Simulation summary

Q: What does SevenNet-0 (machine-learned potential) give for α-quartz SiO$_2$ (P3$_2$21, No. 154)?
A: The relative energy E$_{rel}$ (reference: C2 structure) is -31.07 meV atom⁻¹.

Q: What does DFT (LDA) give for CdZrO3 (Pm-3m)?
A: The electronic DOS in a window of about ±0.2 eV centered on the Fermi energy is 0.249 states/eV per atom.

Q: What does rev-vdW-DF2 give for Mg1 S2 Sn1 (P$\bar{6}$m2, No. 187)?
A: The ρ is 2.919 g/cm^3, the average nearest-neighbor distance is 2.508 angstrom, the a-axis length is 4.029 angstrom, the lattice parameter c is 16.77 angstrom and the ⟨d$_{NN}$⟩ (Mg site, 3-fold coordination) is 2.339 angstrom.

Task: estimate the MEAM (force field) result for hcp Co (remark: without LO-TO splitting).
Answer: highest phonon wavenumber at q = 0 (without LO–TO splitting) 269 cm⁻¹

Task: estimate the DFT-PBEsol result for rutile SnO$_2$ ((110) in-plane biaxial strain of +2.4%).
Answer: lowest optical-branch frequency at the BZ center (negative for an imaginary mode) 123.9 cm⁻¹

Task: estimate the vdW-DF-C09 result for TiS (P63/mmc) (+3% uniaxial strain along [11-20], other dimensions held).
Answer: theoretical band gap 0.00 eV

Q: What does PET-OMAD-S+D3(BJ) (machine-learned potential) give for Mg2CdZnSe4 (P3m1) (remark: without LO-TO splitting)?
A: The highest phonon wavenumber at q = 0 (without LO–TO splitting) is 320 cm⁻¹.

Q: What does PET-MAD-S 1.6 (machine-learned potential) give for Si4 Ta1 V1 (P2, No. 3) ((001) in-plane biaxial strain of +2%)?
A: The mean atomic volume is 13.8 Å^3/atom.

Task: estimate the DFT-PBEsol result for NaLiLa2Ti4O12 (P1).
Answer: a-axis length 5.393 angstrom, b-axis lattice constant 5.393 angstrom, lattice parameter c 7.831 angstrom, ρ 5.040 g/cm^3 and average nearest-neighbor distance 1.979 angstrom

Task: estimate the hybrid DFT (HSE06) result for Ge1 Si2 (P3m1, No. 156) ((11$\bar{2}$0) in-plane biaxial strain of -0.8%).
Answer: theoretical band gap 0.99 eV

Q: What does MEAM (force field) give for Fe3 Mn1 (R$\bar{3}$m, No. 166) ((11$\bar{2}$0) in-plane biaxial strain of +0.5%)?
A: The elastic strain energy is 0.602 meV atom⁻¹ and the average in-plane stress (tensile positive) is 1.609 GPa.

Task: estimate the Stillinger-Weber (force field) result for wurtzite GaN ((0001) in-plane biaxial strain of +3%).
Answer: mean atomic volume 11.9 Å^3/atom
In the lab, unstrained GaN (P63mc) shows a volume of 11.52 Å³/atom (diffraction).

Task: estimate the AM05 result for 6H-SiC (P63mc) (started as P63mc).
Answer: relative energy E$_{rel}$ (reference: R3m structure) -0.64 meV atom⁻¹

Task: estimate the PET-OMat-S (machine-learned potential) result for La4MnFe3Si4 (P-4m2).
Answer: mean atomic volume 20.5 Å^3/atom

Task: estimate the DFT-PBEsol result for B2 ErZn.
Answer: total magnetic moment per atom 1.19 μ_B/atom

Q: What does DFT-PBEsol give for Cd1 Pb4 Sn1 Te6 (P$\bar{3}$m1, No. 164) (remark: doubtful)?
A: The electron effective mass m* is 0.13 m_e.

Task: estimate the DFT-PBE result for In1 N3 Sc2 (C2/m, No. 12).
Answer: a-axis length 16.79 angstrom, b-axis lattice constant 3.245 angstrom, lattice parameter c 5.621 angstrom, ρ 5.666 g/cm^3, average nearest-neighbor distance 2.257 angstrom and conventional unit-cell parameter β 109.1 deg

Task: estimate the DFT-PBE result for CaAl2Si2-type BaCd$_2$As$_2$ (constrained to the BaCd$_2$P$_2$ lattice).
Answer: theoretical band gap 0.45 eV
Experiment gives unstrained BaCd2As2 (CaAl2Si2-type trigonal, P-3m1) a band gap of 0.4 eV (ceramic, four-probe electrical resistivity versus temperature).

Q: What does DFT-PBE give for Al2 Hf1 (Fd$\bar{3}$m, No. 227) (remark: without LO-TO splitting)?
A: The highest phonon wavenumber at q = 0 (without LO–TO splitting) is 486 cm⁻¹.

Task: estimate the DFT-PBE result for F2 H1 In1 (P4/mmm, No. 123).
Answer: directionally averaged hole effective mass (harmonic mean) 0.599 m_e

Q: What does PET-OMat-S (machine-learned potential) give for Ag1 Al3 Cu1 (P2/m, No. 10)?
A: The polycrystalline shear modulus in the Voigt-Reuss-Hill approximation is 30.43 GPa and the Hill-averaged Young's modulus is 81.42 GPa.

Task: estimate the HSE06@PBE result for Sn3SiC4 (P-43m) (-0.5% biaxial strain in the (001) plane).
Answer: theoretical min. direct gap 2.370 eV

Task: estimate the DFT (r2SCAN) result for a 2D sheet of Ga1 In1 Te2.
Answer: average nearest-neighbor distance 2.693 angstrom, out-of-plane distance between the outermost atoms 5.275 angstrom, a-axis length 4.204 angstrom and ⟨d$_{NN}$⟩ (Te site, 3-fold coordination) 2.769 angstrom

Q: What does CHGNet 0.3.0 (machine-learned potential) give for Cu1 Ga1 S2 (P4/mmm, No. 123) (+2% [001] uniaxial strain)?
A: The elastic strain energy is 3.010 meV atom⁻¹ and the uniaxial stress (tension positive) is 2.581 GPa.